Calculated properties

With DFT (PBEsol), we obtain for a (100) thin film of HfTi$_2$ (about 7 Å thick ({111} on the underlying cubic axes)) a density of states within about 0.2 eV of the Fermi level of 1.785 states/eV per atom.
With PBE+D3(BJ), we obtain for a two-dimensional structure of rhombohedral Sb$_2$SeTe$_2$ (#160) (1 layer) (remark: doubtful) an ionization potential of 4.88 eV.
With PBE0@PBE, we obtain for rhombohedral AlLaO$_6$Y$_2$ (#146) a theoretical widest gap near the Fermi level of 6.527 eV and a theoretical gap between filled and empty levels of 6.527 eV.
Calculations on the (11-20) surface of CoNiSi4 (R-3m) (3.8 Å film) with rev-vdW-DF2 yield a density of states within about 0.2 eV of the Fermi level of 0.503 states/eV per atom.
Calculations on tetragonal scandium orthophosphate(100) surface (#82) (5.7 Å film) with PBE0 yield a theoretical smallest direct gap of 7.338 eV.
With DFT (PBEsol), we obtain for monoclinic Cu$_3$In$_2$O$_6$Sc(010) surface (#12) (14.8 Å film) a surface energy of 0.96 J/m2.
Calculations on monoclinic barium disulfide (#15) with DFT (PBE) yield a lattice constant a of 9.324 Å, a lattice constant b of 4.823 Å, a lattice constant c of 9.099 Å, a density of 3.697 g/cm³, a mean distance to the nearest neighbour of 2.480 Å and a β of the conventional cell of 117.8 °. In experiments on it, a = 9.299, b = 4.736, c = 8.993 Å (diffraction, on the paper's own axes) and the density is 3.84 g/cm³ (YbS2 type, single crystal, X-ray density, X-ray diffraction).
Calculations on triclinic N$_4$Nb$_3$P$_2$Ta$_3$ (#1) with PET-OMAD-S (machine-learned potential) yield a formation energy of -0.94 eV/atom.
With rev-vdW-DF2, we obtain for a two-dimensional structure of hexagonal CdH$_2$O$_2$ (4 layers) (remark: doubtful) a hole mass (harmonic mean over directions) of 1.067 m_e.
With DFT (PBEsol), we obtain for a neutral H vacancy (site 2 of 2) in monoclinic H$_2$NaO$_2$Rb (#6) (48-atom cell, from the pure elements) (remark: doubtful: it includes the strain energy of another functional's geometry) a formation energy of 2.92 eV.
Calculations on Hf replacing Y (site 1 of 2) in monoclinic NbO$_8$TaY$_2$ (#5) (1 in 4) with r2SCAN meta-GGA yield a net spin moment of the cell of 1 μB and a largest spin moment on one atom of 0.795 μB.
With MACE-MPA-0 (machine-learned potential), we obtain for Ge2Sb2SeS4 (Cm) a formation energy of -0.20 eV/atom.
With MACE-MPA-0 (machine-learned potential), we obtain for neutral antisite Ba on the Sr sublattice in trigonal As$_2$BaPt$_2$Sr (#164) (24-atom cell, from the pure elements) a formation energy of 0.24 eV.
Calculations on rhombohedral Al$_2$LuO$_6$Y (#155) with MACE-MPA-0 (machine-learned potential) yield a volume of 10.2 Å³/atom.
With r2SCAN meta-GGA, we obtain for a neutral Li interstitial in Sn4Ge5Si5 (P1) (28-atom cell, from the pure elements) (remark: doubtful: it includes the strain energy of another functional's geometry) a formation energy of 0.32 eV.
Calculations on SnGe3Se2Te2 (Pm) with HSE06 hybrid DFT yield a theoretical band gap of 0.66 eV.
Calculations on rutile-type silicon dioxide(100) surface (19.0 Å film) with DFT (PBE) yield an ionization potential of 8.35 eV. In experiments on SiO2 (amorphous), the ionisation energy is 9.4 eV.
Calculations on tetragonal zirconium titanate (#119) (under -1% of biaxial strain in the (001) plane) with DFT (PBEsol) yield a lattice constant a of 3.848 Å and a lattice constant c of 10.29 Å.
Calculations on Si substituting for N in cubic Hf3N4 (I-43d) (1 in 16) with DFT (PBE) yield a lattice constant a of 6.809 Å, a mean distance from the doped site to its 9 nearest neighbours of 2.531 Å and a change in volume per atom of 4.373 %.
With PET-OMat-S+D3(BJ) (machine-learned potential), we obtain for AlGaIn2Te4 (P3m1, no. 156) a shear modulus (Hill average) of 15.04 GPa, a Young's modulus (Hill average) of 37.99 GPa, a highest zone-centre vibration of the computed cell of 372.2 cm⁻¹, an energy of mixing from InGaTe2 and InAlTe2 in the P-6m2 structure of -5.134 meV/atom and a Poisson's ratio (Hill average) of 0.263.
Calculations on γ-CuI (F-43m) with optB88-vdW yield a volume of 28.9 Å³/atom. Experiment gives CuI (F-43m) a volume of 29.08 Å³/atom (diffraction).
With DFT (PBE), we obtain for tetragonal tin antimonide (#123) a lattice constant a of 3.079 Å, a lattice constant c of 6.216 Å, a density of 6.778 g/cm³, a mean distance to the nearest neighbour of 3.079 Å and a shortest distance between two atoms of 3.079 Å. Experimentally, SnSb (phase not stated) has a density of 6.94 g/cm³.
Calculations on the (10-10) face of CsTaTe3 (P63/mmc, no. 194) (slab thickness = 13.8 Å) with DFT (PBEsol) yield a density of states within about 0.2 eV of the Fermi level of 0.382 states/eV per atom.
Calculations on a (110) film of WGeSi (about 14 Å thick, with Pt for the outermost Ge) with DFT (PBEsol) yield a density of states at the Fermi level of 0.450 states/eV per atom.